Pd₂CoFe in #47, (110) surface plane, 8.8 Å thick film / PW91 / work function 4.70 eV
3R-tantalum(IV) sulfide, 2D form, 4-layer slab / DFT-LDA / work function 6.21 eV; vs experimental value: TaS2 (P63/mmc): work function = 5.6 eV
In2SeS, Sb substituting for Se in a sheet, 11.1% Sb / GGA-PBE (remark: doubtful) / work function 5.55 eV
NbTa in #221, (110) surface plane, 13.9 Å thick film / DFT-LDA / work function 4.86 eV
Ni₃CoB₂ in #42, (110) surface plane, 3.6 Å thick film / WC / work function 4.50 eV
Cu₃Ni₂ in #12, (001) surface plane, 15.9 Å thick film / PW91 / work function 4.46 eV
Al₃Cu₄AgPt₂ in #8, (010) surface plane, 4.2 Å thick film / GGA-PBEsol / work function 4.53 eV
CoNiAl2 in P4/mmm, (110) surface, 8.2 Å film / GGA-PBE / work function 4.80 eV
ReSSe in P-3m1, sheet, 4 layers / DFT-LDA / work function 4.51 eV
WTiN₂ in #187, (11-20) surface plane, 8.5 Å thick film / GGA-PBEsol / work function 4.34 eV
nickel, thin film exposing the (111) face, t ≈ 10 Å, outermost Ni atoms replaced with Au / GGA-PBEsol / work function 5.15 eV
PdPtFe₂ in #123, (110) surface plane, 5.8 Å thick film / GGA-PBE / work function 4.77 eV
chromium dioxide, thin film exposing the (001) face, t ≈ 7 Å, outermost O atoms replaced with S / GGA-PBE / work function 5.40 eV
MoSeTe in P3m1, sheet, 4 layers / SCAN (remark: doubtful) / work function 4.15 eV
titanium, thin film exposing the (10-10) face, t ≈ 10 Å, outermost Ti atoms replaced with Nb / GGA-PBE / work function 4.67 eV
WGeSi, thin film exposing the (100) face, thickness ≈ 8 Å / GGA-PBE / work function 4.82 eV
Cr₂Nb₂CN in #99, (110) surface plane, 8.6 Å thick film / GGA-PBEsol / work function 4.22 eV
Zr₂BC in #166, (10-10) surface plane, 4.8 Å thick film / GGA-PBE / work function 3.50 eV
RuCoGeSi, (100) film, about 14 Å thick (on the ordered crystal's own axes) / r²SCAN (remark: doubtful) / work function 4.36 eV
NiCoFe₂B₂ in #42, (110) surface plane, 5.3 Å thick film / r²SCAN / work function 4.31 eV
L10 PtCo in #123, (110) surface plane, 7.5 Å thick film / GGA-PBEsol / work function 5.20 eV
Ta₂ZrSi₆ in #21, (001) surface plane, 20.1 Å thick film / RPBE / work function 3.99 eV
calcium hexaboride in #221, (110) surface plane, 14.6 Å thick film / r²SCAN / work function 5.13 eV; vs experimental value: CaB6 (Pm-3m): work function = 2.95 eV (polycrystal, thermionic emission)
indium in #229, (001) surface plane, 9.5 Å thick film / GGA-PBEsol / work function 3.70 eV; vs experimental value: In (phase not stated): work function = 4.12 eV (polycrystal or average over low-index faces)